Calculated properties

At the DFT-LDA level, the (001) surface of niningerite (magnesium sulphide) (15.5 Å thick film) shows a calculated electronic band gap of 2.59 eV.
At the DFT (PBE) level, the (11-20) surface of Cs2HF (No. 166) (8.8 Å thick film) shows a calculated electronic band gap of 2.30 eV.
According to HSE06 hybrid DFT, Ti2Co2SbAs (P-4m2) has a calculated electronic band gap of 1.49 eV.
According to DFT (PBE), BaSr4Al9 (No. 166) has a calculated electronic band gap of 0.00 eV.
According to DFT-LDA, the (10-11) surface of Cu4Al (R-3m) (4.5 Å film) has a calculated electronic band gap of 0.00 eV.
At the PBE0@PBE level, the (001) surface of MgGeO2 (No. 62) (5.0 Å thick film) shows a calculated electronic band gap of 4.75 eV.
At the RPBE level, the (001) surface of CoNi2Si6 (No. 71) (17.0 Å thick film) shows a calculated electronic band gap of 0.00 eV.
At the HSE06 hybrid DFT level, the (11-20) surface of Al5As4Sb (R3m) (4.1 Å film) shows a calculated electronic band gap of 2.46 eV.
According to HSE06 hybrid DFT, a (11-20) film of Ga2PSb (about 8 Å thick ({110} on the underlying cubic axes), with Bi for the outermost Sb) has a calculated electronic band gap of 1.41 eV.
According to HSE06 hybrid DFT, the (100) surface of In3PAsSb (No. 44) (8.7 Å thick film) has a calculated electronic band gap of 1.27 eV.
At the r2SCAN meta-GGA level, Hf4Zr3IrSi8 (No. 6) shows a calculated electronic band gap of 0.00 eV.
According to DFT (PBEsol), In5GaAs2P4 (No. 1) has a calculated electronic band gap of 0.38 eV.
According to HSE06 hybrid DFT, the (110) surface of ordered HgSe0.5Te0.5 (No. 26) (7.7 Å thick film) has a calculated electronic band gap of 1.28 eV.
At the DFT (PBEsol) level, the (100) surface of FeNiB2 (Pmn21) (6.1 Å film) (remark: doubtful) shows a calculated electronic band gap of 0.00 eV.
According to RPBE, the (110) surface of monoclinic cobalt monogermanide (No. 12) (10.7 Å thick film) has a calculated electronic band gap of 0.00 eV. When bulk CoGe (P213) is measured, the band gap is 0 eV (metallic, no gap).
At the PBE0@PBE level, a free-standing 2D crystal of MgSbS3 shows a calculated electronic band gap of 3.07 eV.